CrMn2SiS6 (R3, No. 146), lattice fixed to that of Mn2CrGeS6 | HISS | calculated band-gap energy 0.00 eV
Al2Ag6Ni3Ir (P3m1, No. 156) | r2SCAN+rVV10 | calculated band-gap energy 0.00 eV
Cd3HgTe4 (Pmm2) | GW (G0W0 from HSE06) | calculated band-gap energy 1.17 eV [lab value: Cd0.75Hg0.25Te (alloy, F-43m): optical gap 1.03 eV (film, electrodeposited, annealed at 300 C, optical absorption)]
TaTe2 (Fmm2, No. 42) | HSE06+D3(BJ) | calculated band-gap energy 0.00 eV [lab value: TaTe2 (C2/m): band gap 0 eV (metallic, no gap)]
Al3AgNiCo (I4/mmm, No. 139) | DFT-LDA | calculated band-gap energy 0.00 eV
Zn2PbSrO2S2 (P3m1, No. 156), uniaxial strain ε = -1.2% along [11-20] | GLLB-SC | calculated band-gap energy 4.09 eV
BiSr2RbO5 (Immm, No. 71) | hybrid DFT (HSE06) | calculated band-gap energy 2.89 eV
PbCsSiO3F (P-6m2, No. 187) | hybrid DFT (HSE06) | calculated band-gap energy 4.65 eV
2H-CuAlO2 (P63/mmc), +2.4% uniaxial strain along [11-20] | DD-r2SCANH | calculated band-gap energy 3.81 eV
Hf6MoCo5 (Immm) | DFT (r2SCAN) | calculated band-gap energy 0.00 eV
Mo2VTi2 (R-3m, No. 166) | hybrid DFT (HSE06) | calculated band-gap energy 0.00 eV
BaCa2GaO4F (I4/mcm) | DFT (r2SCAN) | calculated band-gap energy 4.88 eV
IrCaO3 (P6_322, No. 182), +1.5% (0001) biaxial strain, out-of-plane dimension fixed | hybrid DFT (HSE06) | calculated band-gap energy 0.00 eV [lab value: unstrained IrCaO3 (post-perovskite, Cmcm): band gap 0.34 eV (resistivity)]
ordered W0.5Mo0.5Se0.25Te1.75 (P3m1, No. 156), uniaxial strain ε = +1% along [1-100] | r2SCANh | calculated band-gap energy 0.83 eV
MgHF (Ima2) | hybrid DFT (HSE06) | calculated band-gap energy 6.24 eV
CoFe5MnGe (P2/m, No. 10), (100) biaxial strain, ε = +3% | HISS | calculated band-gap energy 0.00 eV
ordered Hg0.75Zn0.25S0.25Te0.25Se0.5 (Amm2, No. 38) | DFT (r2SCAN) | calculated band-gap energy 0.00 eV
C6H10Br2HgN2S4 (P-1, No. 2), external pressure of 3 GPa | rVV10 | calculated band-gap energy 2.34 eV
Co6AlGaSi4 (P6/mmm) | hybrid DFT (HSE06) | calculated band-gap energy 0.00 eV
Co5NiCu (I4mm) | hybrid DFT (HSE06) | calculated band-gap energy 0.00 eV
MgGa2SiAs4 (Ama2) | GW (G0W0 from r2SCAN) | calculated band-gap energy 0.92 eV
n = 2 Ruddlesden–Popper Ti2Sr3O7 | DFT (PBEsol) | calculated band-gap energy 1.89 eV [lab value: band gap 3.22 eV (powder, photoelectrochemical photocurrent spectrum)]
ordered Ga0.125Al0.875P0.25As0.75 (Pm, No. 6), +2% (100) biaxial strain, out-of-plane dimension fixed | DFT (r2SCAN) | calculated band-gap energy 1.65 eV
URhAl (P-62m) | hybrid DFT (HSE06) | calculated band-gap energy 0.00 eV [lab value: band gap 0 eV (a metal, no gap)]
HgB2C8N8 (P-3m1, No. 164), external pressure of 0.5 GPa | B3PW91 | calculated band-gap energy 6.66 eV
Zr2InN (P63/mmc), +0.5% uniaxial strain along [0001] | hybrid DFT (HSE06) | calculated band-gap energy 0.00 eV
Cd5Zn2Se7 (R3m), +1% biaxial strain in the (0001) plane | hybrid DFT (HSE06) | calculated band-gap energy 1.59 eV
PtRuTaMg (F-43m, No. 216) | PBEsol+DMFT | calculated band-gap energy 0.00 eV
ordered Cs0.25Rb0.25K0.5SrBi (I4mm, No. 107), (001) biaxial strain, ε = +0.8% | DFT-LDA | calculated band-gap energy 0.41 eV
CdAuKSe2 (P2/c, No. 13) | hybrid DFT (HSE06) | calculated band-gap energy 2.60 eV
MoV2Te6 (P-1, No. 2) | hybrid DFT (HSE06) (remark: doubtful) | calculated band-gap energy 0.00 eV
LaZrNO2 (I212121) | HSE06@PBE | calculated band-gap energy 3.55 eV [lab value: LaZrNO2 (Pnma): band gap 2.8 eV]